Calculated properties

HfTaW2Si4 (Pmmm)
functional: PET-MAD-S 1.6 (machine-learned potential)
lowest zone-center optical phonon frequency (negative if imaginary): -127.5 cm-1

GeGaSbTe4 (I-4m2)
functional: GGA-PBE
volume per atom: 31 Å³ per atom

Zr₅Al₂C₃ (R-3m, #166), biaxially strained by -0.5% in the (0001) plane
functional: PET-MAD-S 1.6 (machine-learned potential)
total energy per atom referenced to zero strain: 0.815 meV per atom
average in-plane stress (tensile positive): -1.597 GPa

ScNbO4 (P-4m2), at 9 GPa
functional: rSCAN
calculated direct band gap: 2.650 eV
observed: ScNbO4 (P2/c): optical gap 4.8 eV (from a fit with excitons, not a Tauc plot, at room temperature, by diffuse reflectance, on a powder)

ZrTiN₂ (P-6m2, #187), biaxially strained by -0.75% in the (0001) plane
functional: PET-MAD-S 1.6 (machine-learned potential)
remark: without LO-TO splitting
highest Γ-point phonon frequency: 683 cm-1

TiTaO₄ (I-4m2, #119)
functional: r2SCAN meta-GGA
electronic DOS in a window of about ±0.2 eV centered on the Fermi energy: 0.406 states/eV per atom
electron spin polarization in an energy window around E_F: 83.72 %
largest atomic spin magnetic moment: 0.540 μ_B

Ge₂NBr, isolated sheet, same cell size and shape as Ge₂NI
functional: HSE06@PBE
calculated band-gap energy: 1.8 eV

ZnAl₂GeO₆ (P-6m2, #187)
functional: DFT-LDA
volume per atom: 10 Å³ per atom

Pb₃SiGe₄ (P-43m, #215)
functional: r2SCAN+SOC
ΔE_f: 0.2 eV atom⁻¹

NbPdSi₂ (P2₁/m, #11), at 6 GPa
functional: WC
electronic DOS in a window of about ±0.2 eV centered on the Fermi energy: 0.390 states/eV per atom

TiSi₃O₈ (C2/m, #12), same cell size and shape as TiGe₃O₈
functional: GGA-PBE
calculated direct band gap: 1.543 eV

bronze-phase TiO₂, under biaxial strain of +1.5% in the (100) plane, other dimensions fixed
functional: GFN1-xTB (tight binding)
remark: doubtful
directionally averaged hole effective mass (harmonic mean): 3.205 mₑ
observed: unstrained TiO2 (anatase, I41/amd): hole mass 0.8 m_e